Q: What does r²SCAN+rVV10 give for Ag₂BeSiS₄ (#7)?
A: The ρ is 4.17 g/cm^3, the energy above the lowest-energy combination of other phases is 7 meV atom⁻¹ and the cohesive energy per atom is 4.07 eV atom⁻¹.

Task: estimate the r²SCAN+U result for a FeRbF$_4$(001) slab (P4/mmm).
Answer: ionization potential (IP) 6.34 eV

Task: estimate the r²SCAN result for the (112) surface of LaIr2Al9 (I41/amd).
Answer: surface energy 1.18 J m⁻²

Task: estimate the r²SCAN+rVV10 result for VSe$_2$Br$_2$ (P$\bar{1}$).
Answer: ρ 4.87 g/cm^3 and cohesive energy per atom 3.39 eV atom⁻¹

Task: estimate the r²SCAN result for an AlMg$_4$Sc$_3$(015) slab (Immm).
Answer: surface energy 1.16 J m⁻²

Task: estimate the HSEsol result for In$_2$GeTe$_4$ (I$\bar{4}$).
Answer: calculated VBM–CBM gap 1.00 eV

Task: estimate the r²SCAN+rVV10 result for Hg$_2$Mg$_3$S$_5$ (I$\bar{4}$m2).
Answer: net magnetic moment μ 0.00 μB/atom

Q: What does GW (G0W0@r²SCAN) give for Hg$_2$GeSiP$_4$ (I$\bar{4}$) (start: r²SCAN)?
A: The calculated VBM–CBM gap is 1.45 eV.

Task: estimate the r²SCAN result for Zn$_2$Ti$_3$N (P4$_1$32).
Answer: γ (most stable face and termination) 1.89 J m⁻²

Task: estimate the r²SCAN result for Zn$_2$Ge$_2$AsP$_3$ (C2).
Answer: ΔH$_f$ -0.27 eV atom⁻¹

Task: estimate the QSGW result for Ga4SnSb2Te (I-42m).
Answer: calculated VBM–CBM gap 0.93 eV

In the lab, Ga5PtU (P4/mmm) shows an ordered moment of 0.24 μB (for U, neutron diffraction).
Task: estimate the r²SCAN result for Ga$_5$PtU (P4/mmm).
Answer: maximum on-site magnetic moment 2.18 μ_B, μ_0M_s 0.00 T, unsigned degree of spin polarisation at E$_F$ 0.00 % and E(lowest non-FM order) − E(FM) -88 meV per magnetic atom

Q: What does r²SCAN give for 2H-AgInO2 (P63/mmc)?
A: The rigidity modulus is 32 GPa and the elastic modulus (E) is 88 GPa.

Q: What does r²SCAN give for CoNbGe (Pnma) (remark: the magnetic order is undecided)?
A: The net magnetic moment μ is 0.00 μB/atom.

Task: estimate the r²SCAN result for TaLaN$_3$ (Cm).
Answer: average volume per atom 13.9 Å^3/atom

Task: estimate the r²SCAN result for Pd$_7$Ta (C2/m).
Answer: ΔH$_f$ -0.32 eV atom⁻¹